Simulation summary

MgLa2VO6 [#148] was studied in DFT (r2SCAN), where its V/N equals 11.9 Å³ per atom.
AuCuPS4 [#82] was studied in WC, where its V/N equals 20.4 Å³ per atom.
Measurements on unstrained K2TeBr6 (Fm-3m) find a volume of 34.47 Å³/atom (diffraction). Within DFT (r2SCAN), cubic K2TeBr6 [#225] (uniaxial strain ∥ [001]: -2%) is found to have a V/N of 34.5 Å³ per atom.
Bi6Se5 [C2/m] was studied in hybrid DFT (HSE06), where its V/N equals 29.4 Å³ per atom.
Sn3CGe2 [#115] was studied in DFT (PBEsol), where its V/N equals 23.8 Å³ per atom.
C8H21NO4Te [P-1] was studied in rVV10, where its V/N equals 8.6 Å³ per atom.
In5PAs4 [I-4] (at 3 GPa) was studied in DFT (r2SCAN), where its V/N equals 26.7 Å³ per atom.
Ti5VAlC3 [#160] (uniaxial strain ∥ [0001]: -0.5%) was studied in DFT (PBEsol), where its V/N equals 12.6 Å³ per atom.